HSE06+D3 gives Cl (chlorine) (Cmce) (at 1.5 GPa) a lattice constant a of 6.207 angstrom, a unit-cell edge length b of 4.144 angstrom, a cell length c of 8.095 angstrom, a density ρ of 2.262 g/cm3, an average nearest-neighbor distance of 1.970 angstrom and a shortest Cl nearest-neighbour distance of 1.970 angstrom. Measurements on Cl2 (Cmce) find a = 6.145, b = 4.395, c = 8.154 Å (22 K, neutron powder profile refinement, on the paper's own axes). Measurements on Cl2 (solid, Cmce) at ambient pressure find a density of 2030 kg/m³, or 2.03 g/cm³ (solid at low temperature).

HSE03 gives the Ir-Pt-Cu compound Ir<sub>3</sub>Pt<sub>4</sub>Cu (P4/mmm) a volume per atom of 14.4 A^3/atom.

DFT-HSE06 gives sodium copper vanadium sulfide (NaCu<sub>2</sub>VS<sub>4</sub>) (P-42m) a theoretical band gap of 1.98 eV.

DFT-PBEsol gives tetragonal RbKIn2P2O (#107) a ΔE<sub>f</sub> of -0.55 eV/atom.

rev-vdW-DF2 predicts that Ga2AlN2Sb (P63mc) (at 1 GPa) (remark: doubtful) has a density of states N(E) averaged over approximately E<sub>F</sub> ± 0.4 eV of 0.202 states/eV per atom.

HSEsol gives lithium strontium gold oxide (LiSr<sub>2</sub>AuO<sub>4</sub>) (P4/mmm) (-2% biaxial strain in the (001) plane) a theoretical band gap of 2.67 eV.

mBEEF predicts that Zr2CuAu3 (P4mm) has a density of states N(E) averaged over approximately E<sub>F</sub> ± 0.2 eV of 0.514 states/eV per atom.

DFT-HSE06 predicts that the La-Tl compound La<sub>4</sub>Tl<sub>3</sub> (R-3) has a ΔE<sub>f</sub> of -0.47 eV/atom.

MACE-MPA-0 (machine-learned potential) gives hafnium zirconium titanium selenide (Hf<sub>2</sub>Zr<sub>2</sub>TiSe<sub>10</sub>) (R3m) (remark: without LO-TO splitting) a maximum zone-center phonon frequency (no LO-TO splitting) of 225 cm^-1.

HSE06+D3(BJ) predicts that C<sub>36</sub>H<sub>32</sub>O<sub>4</sub> (P-1) (at 2 GPa) has a theoretical min. direct gap of 4.151 eV.

optPBE-vdW gives Pb3S2Te (C2/c) a hole conductivity effective mass (directional harmonic mean) of 0.165 m_e.

PET-MAD-S 1.6 (machine-learned potential) gives magnesium cadmium mercury telluride (Mg<sub>2</sub>CdHg<sub>4</sub>Te<sub>7</sub>) (R3m) a ΔE<sub>f</sub> of -0.51 eV/atom.

DFT-r2SCAN gives the Ni-Sn compound Ni<sub>3</sub>Sn (P6<sub>3</sub>/mmc) (at 2 GPa) a lattice constant a of 5.231 angstrom, a cell length c of 4.197 angstrom, a density ρ of 9.843 g/cm3, an average nearest-neighbor distance of 2.533 angstrom, a shortest Sn nearest-neighbour distance of 2.616 angstrom and a d<sub>max</sub> from Sn to its first coordination shell of 2.623 angstrom. Measurements on Ni3Sn (Ni3Sn type, P63/mmc) at ambient pressure find a = 5.29 Å (low-temperature form).

DFT-PBEsol gives VMo<sub>2</sub>Si<sub>3</sub>C<sub>6</sub> (P3m1) a volume per atom of 11.2 A^3/atom.

DFT-r2SCAN gives Lu2ZnSi2 (Immm) a volume per atom of 18.8 A^3/atom.

DFT (LDA) gives the Hf-Ru compound Hf<sub>3</sub>Ru (Pm-3n) (on the lattice of Nb3Ru) a density of states N(E) averaged over approximately E<sub>F</sub> ± 0.2 eV of 1.113 states/eV per atom.

DFT-PBEsol predicts that CuPbSiP<sub>3</sub> (Cm) (on the lattice of CuGeSiP3) has a density of states N(E) averaged over approximately E<sub>F</sub> ± 0.4 eV of 0.235 states/eV per atom.

rev-vdW-DF2 gives ZnAs2Te (R3m) (+0.5% biaxial strain in the (0001) plane) a theoretical min. direct gap of 0.708 eV.

DFT-PBEsol predicts that In6GaP4As3 (R3m) has a ΔE<sub>f</sub> of -0.21 eV/atom.

DFT-r2SCAN gives stannite copper cadmium tin selenide (I-42m) (-3% uniaxial strain along [100], other dimensions held) an energy relative to the unstrained structure of 5.819 meV per atom and a σ (uniaxial, tension positive) of -2.448 GPa.

DFT-PBEsol gives Ag8Ge (I4/mmm) (remark: without LO-TO splitting) a maximum zone-center phonon frequency (no LO-TO splitting) of 152 cm^-1.

CHGNet 0.3.0 (machine-learned potential) predicts that titanium vanadium nitride (TiVN<sub>2</sub>) (C2/m) (+1.5% uniaxial strain along [001]) has a volume per atom of 9.3 A^3/atom.

TPSS predicts that barium calcium ruthenium oxide (BaCaRu<sub>2</sub>O<sub>6</sub>) (P3m1) (remark: doubtful: it includes the strain energy of another functional's geometry) has a ΔE<sub>f</sub> of -1.77 eV/atom.

DFT-r2SCAN gives HfAuAg4 (F-43m) a volume per atom of 18.0 A^3/atom.

DFT-PBEsol gives the Al-Ni-Rh compound Al<sub>3</sub>NiRh (P3m1) a density of states N(E) averaged over approximately E<sub>F</sub> ± 0.2 eV of 0.398 states/eV per atom, a Hill-averaged shear modulus G<sub>H</sub> of 76.27 GPa, an E<sub>VRH</sub> of 195.4 GPa, an elastic stiffness constant C<sub>11</sub> of 238.1 GPa, an elastic stiffness constant C<sub>12</sub> of 103.9 GPa and an elastic stiffness constant C<sub>13</sub> of 90.46 GPa.

DFT-r2SCAN gives vanadium tin germanide (VSnGe) (P3<sub>1</sub>12) a density of states N(E) averaged over approximately E<sub>F</sub> ± 0.2 eV of 0.512 states/eV per atom, an electron spin polarization in an energy window around E<sub>F</sub> of 21.95 % and a maximum spin magnetic moment on a single atom of 0.844 Bohr magnetons.

DFT-PBEsol predicts that PbTe (lead telluride) (P6<sub>3</sub>/mmc) (started as NiAs type) has an incompressibility of 43 GPa. In experiments on PbTe (NaCl-type, Fm-3m), the bulk modulus is 39.76 GPa (298 K, adiabatic).

TM predicts that Ag<sub>2</sub>CdSiSe<sub>2</sub>Te<sub>2</sub> (Fmm2) has a theoretical min. direct gap of 0.374 eV.

DFT-HSE06 predicts that the Mn-Ni compound MnNi<sub>7</sub> (Fm-3m) (at 4 GPa) has a total magnetic moment per atom of 1.17 μB per atom.

DFT-PBEsol gives lutetium nickel oxide (Lu<sub>2</sub>NiO<sub>4</sub>) (Fmmm) a max. Γ phonon freq. (computed cell) of 812.6 cm^-1 and a maximum spin magnetic moment on a single atom of 1.143 Bohr magnetons.

HISS predicts that MgTaPd6 (P4/mmm) has a density of states N(E) averaged over approximately E<sub>F</sub> ± 0.2 eV of 0.171 states/eV per atom, a Hill-averaged shear modulus G<sub>H</sub> of 84.53 GPa, an E<sub>VRH</sub> of 217.4 GPa, an elastic stiffness constant C<sub>11</sub> of 263.8 GPa, an elastic stiffness constant C<sub>12</sub> of 128.5 GPa and an elastic stiffness constant C<sub>13</sub> of 126.2 GPa.

MACE-MPA-0 (machine-learned potential) predicts that vanadium nickel germanide (VNi<sub>7</sub>Ge<sub>2</sub>) (I4/mmm) has a ΔE<sub>f</sub> of -0.18 eV/atom.